First-principles data

NiIn4 (Pm-3m); PBEsol; energy of formation 0.00 eV/atom
Pb3SnS4 (P4/mmm); rSCAN; energy of formation -0.60 eV/atom
Ti3Al (P6_3/mmc); r²SCAN; energy of formation -0.31 eV/atom; vs observed: formation enthalpy = -100 kJ/mol
RuAl2 (P4/mmm); r²SCAN; energy of formation -0.56 eV/atom
KAcPb2Se4 (I4/mmm); SevenNet-l3i5 (machine-learned potential); energy of formation -1.16 eV/atom
TiRh2Ni (P4/mmm); GAM; energy of formation -0.50 eV/atom
ZnS (I4/m); r²SCAN; energy of formation -0.86 eV/atom; vs observed: ZnS (sphalerite, F-43m): formation enthalpy = -205.98 kJ/mol (298.15 K)
Mg4MnSe2Te3 (Imm2); PET-OMat-S (machine-learned potential) (remark: not the ground state); energy of formation -0.86 eV/atom
ordered AlP0.25As0.75 (Pm); r²SCAN+D3(BJ) (remark: doubtful: it includes the strain energy of another functional's geometry); energy of formation -0.63 eV/atom
AlNbO4 (I-4m2), started as I-4m2; r²SCAN; energy of formation -3.00 eV/atom
SrGaPO (P3m1); MACE-MPA-0 (machine-learned potential); energy of formation -1.64 eV/atom
HfRuCu4 (F-43m); PBEsol; energy of formation -0.12 eV/atom
ordered CaSe0.25Te0.75 (R3m); r²SCAN; energy of formation -1.72 eV/atom
CaAgInSi2 (I-4m2); PBEsol; energy of formation -0.21 eV/atom
LaScO3 (P2_1/m); MS1 (remark: doubtful: it includes the strain energy of another functional's geometry); energy of formation -3.61 eV/atom
CoPt (Pmma); r²SCAN; energy of formation -0.15 eV/atom; vs observed: CoPt (P4/mmm): formation enthalpy = -26.8 kJ/mol (ordered)